| Crystal | Space group | System | Functional | Remark | Result | measured |
|---|---|---|---|---|---|---|
| AgCuAu2Sn2 | Cmcm | +2.4% biaxial strain in the (001) plane, other dimensions held | DFT (PBE) | - | N(E) within ~0.4 eV of EF 0.370 states/eV per atom; direction-averaged in-plane stress σip (positive for tension) 3.703 GPa | - |
| diamond (C) | - | +0.5% isotropic strain within the (111) plane | non-SCC DFTB (tight binding) | without LO-TO splitting | highest optical phonon frequency at Γ 1359 cm^-1 | unstrained C (diamond, Fd-3m): highest zone-centre phonon = 1331 cm⁻¹ (Raman) |
| PbCd2SSe2 | P-3m1 | +3.6% biaxial strain in the (0001) plane | PET-MAD-S 1.6 (machine-learned potential) | - | total energy per atom referenced to zero strain 18.03 meV atom⁻¹; direction-averaged in-plane stress σip (positive for tension) 3.258 GPa | - |
| CdSn5Se6 | Cmm2, No. 35 | - | DFT (r2SCAN) | doubtful: it includes the strain energy of another functional's geometry | formation energy -0.3 eV atom⁻¹ | - |
| ordered Mg0.5Zn0.5O | P4/mmm, No. 123 | +3% axial strain in the [110] direction | PET-OMat-S (machine-learned potential) | - | V/N 10 Å³/atom | - |
| Ru3Rh | P-6m2, No. 187 | - | MACE-MPA-0 (machine-learned potential) | - | softest optical mode frequency at q = 0 (negative if unstable) 126.8 cm^-1 | - |
| Ti3Pt3Ge2Si | P3m1, No. 156 | -1% isotropic strain within the (0001) plane | PET-OMat-S (machine-learned potential) | - | V/N 17 Å³/atom | - |
| Pb2SSe | R-3m | - | PET-MAD-S 1.6 (machine-learned potential) | - | V/N 28 Å³/atom | - |
| Cu3Ag3Sn2 | P4mm | at 10 GPa | DFT (PBE) | - | V/N 16 Å³/atom | - |
| MgAl2H8 | - | sheet, +1% biaxial strain in its plane | hybrid DFT (HSE06) | - | E_vac − E_CBM 2.8 eV | - |
| wurtzite HgS | P6_3mc, No. 186 | - | DFT (PBEsol) | - | V/N 26 Å³/atom | HgS (F-43m): volume = 25.05 Å³/atom (diffraction) |
| Sr3Zr3In2N2 | P-4m2, No. 115 | +2.4% isotropic strain within the (001) plane | DFT (PBE) | - | N(E) within ~0.2 eV of EF 0.649 states/eV per atom | - |
| SrHfSb2Te2 | P4mm | -2.25% biaxial strain in the (100) plane, other dimensions held | LDA (VWN) | - | calculated band gap 0.0 eV | - |
| HfZrN2 | P4/mmm | - | MS2 | doubtful: it includes the strain energy of another functional's geometry | formation energy -1.8 eV atom⁻¹ | - |
| TaMo | Cmmm, No. 65 | same cell size and shape as WMo | DFT (PBE) | - | softest optical mode frequency at q = 0 (negative if unstable) 167.7 cm^-1 | - |
| Ti2SnO6 | C222, No. 21 | - | PW91 | doubtful: it includes the strain energy of another functional's geometry | formation energy -2.5 eV atom⁻¹ | - |
| hcp Ru | - | pressurized to 2.5 GPa | EAM (force field) | - | V/N 14 Å³/atom | Ru (P63/mmc) at ambient pressure: volume = 13.57 Å³/atom (diffraction) |
| MnFeTi4O8 | F-43m | - | DFT (PBEsol) | - | V/N 11 Å³/atom | - |
| TaCr4C5 | R-3m, No. 166 | - | PET-OMat-S (machine-learned potential) | - | softest optical mode frequency at q = 0 (negative if unstable) 55.76 cm^-1 | - |
| ordered In0.6Ga0.4P0.4As0.6 | R3m, No. 160 | - | DFT (PBE) | - | V/N 26 Å³/atom | - |
| ordered Al1.5Ga0.5Se3 | R3, No. 146 | - | PBE0 | - | calculated minimum direct band gap 2.047 eV | - |
| ordered Sn0.75Ge0.25O2 | C2/m, No. 12 | - | DFT (r2SCAN) | - | electron band mass 0.21 m0 | - |
| VFeN2 | P-4m2, No. 115 | -2% axial strain in the [100] direction | DFT (r2SCAN) | - | N(E) within ~0.2 eV of EF 0.723 states/eV per atom; avg. Fermi velocity vF 2.386 10⁵ m/s; spin polarisation near the Fermi level -32.41 %; max. atomic spin moment ms 2.421 μB | - |
| ordered Mg0.625Zn0.375O | R3m, No. 160 | +1% isotropic strain within the (0001) plane | DFT (PBE) | - | total energy per atom referenced to zero strain 1.966 meV atom⁻¹; direction-averaged in-plane stress σip (positive for tension) 3.430 GPa | - |